DFT results

| Crystal | Space group | System | Functional | Remark | Result | experimental value |
|---|---|---|---|---|---|---|
| Co2FeSi | Fm-3m | - | r²SCAN+rVV10 | - | formation energy -0.43 eV atom⁻¹ | formation enthalpy = -0.398 eV/atom (powder, 298 K, high-temperature direct synthesis calorimetry) |
| ordered GaTe₀.₅Se₀.₅ | No. 160 | - | r²SCAN+rVV10 | - | shear modulus 18 GPa; elastic modulus 44 GPa | - |
| titanium tin oxide Ti₂SnO₄ | No. 81 | - | r²SCAN+U+rVV10 | - | formation energy -2.75 eV atom⁻¹ | - |
| ZnSn₂SiO₅ | No. 4 | - | r²SCAN+rVV10 | - | density 4.89 g cm⁻³; energy above the convex hull of competing phases 91 meV per atom; atomisation energy per atom 5.03 eV atom⁻¹ | - |
| iron gallium oxide Fe₄Ga₂O₉ | No. 165 | - | HSE06 | - | theoretical Eg^dir 3.56 eV | - |
| Gd-Co compound GdCo | No. 141 | - | r2SCAN | - | formation energy -0.05 eV atom⁻¹ | - |
| BaMgGe | P4/nmm | - | r2SCAN | - | incompressibility 35 GPa | - |
| CuMn2O3 | Cm | - | HSE06 | - | maximum on-site magnetic moment 3.90 μB; saturation magnetization 0.00 T; energetic preference for ferromagnetism over the lowest-lying alternative ordering -113 meV per magnetic atom | - |
| YNiO3 | Pnma | - | r2SCAN | - | density 6.18 g cm⁻³; energy above the convex hull of competing phases -52 meV per atom; atomisation energy per atom 5.98 eV atom⁻¹ | - |
| gadolinium hafnium oxide Gd₂HfO₅ | No. 63 | - | r2SCAN | - | density 7.42 g cm⁻³; energy above the convex hull of competing phases 55 meV per atom; atomisation energy per atom 7.30 eV atom⁻¹ | - |
| calcium copper oxide CaCu₃O₄ | No. 223 | - | r2SCAN | - | density 5.74 g cm⁻³; energy above the convex hull of competing phases -13 meV per atom; atomisation energy per atom 4.54 eV atom⁻¹ | - |
| chromium iridium silicide CrIrSi₂ | No. 31 | - | r2SCAN | - | energetic preference for ferromagnetism over the lowest-lying alternative ordering -13.5 meV per magnetic atom | - |
| Ti-Mn-Rh compound TiMn₂Rh | No. 123 | - | r2SCAN | the magnetic order is undecided | net spin moment 0.54 μB/atom | - |
| cesium titanium sulfide Cs₂TiS₃ | No. 63 | (111) surface plane | r²SCAN+rVV10 | - | E_surf 0.30 J/m² | - |
| Th-Ir-Cd compound Th₂IrCd | No. 225 | - | r2SCAN | - | volume per atom 25.1 Å³/atom | - |
| Ga3AlO6 | Cm | - | r2SCAN | - | theoretical electronic band gap 3.46 eV | Al0.5Ga1.5O3 (alloy, monoclinic beta, C2/m): band gap = 5.15 eV (film, XPS energy loss onset) |
| silver gallium zirconium oxide AgGa₂ZrO₆ | No. 14 | - | r2SCAN | - | formation energy -2.04 eV atom⁻¹ | - |
| La-Be-Ga compound LaBeGa | No. 187 | - | r2SCAN | - | net spin moment 0.13 μB/atom | - |
| GeO₂ | No. 14 | (101) surface plane | r2SCAN | - | E_surf 1.27 J/m² | - |
| Li₂Sc₃AsS₄ | No. 166 | (011̄8) surface plane | r2SCAN | - | work function Φ 4.72 eV | - |
| palladium hafnium oxide PdHf₂O₆ | No. 60 | - | r2SCAN | - | theoretical Eg^dir 1.63 eV | - |
| vanadium zinc silicide V₂ZnSi₃ | No. 5 | - | r2SCAN | - | energy above the convex hull of competing phases 60 meV per atom | - |
| Mg3GaN3 | P2/m | - | r2SCAN | - | volume per atom 12.1 Å³/atom | - |
| zirconium niobium molybdenum nitride ZrNbMoN₅ | No. 62 | - | r2SCAN | - | formation energy -1.00 eV atom⁻¹ | - |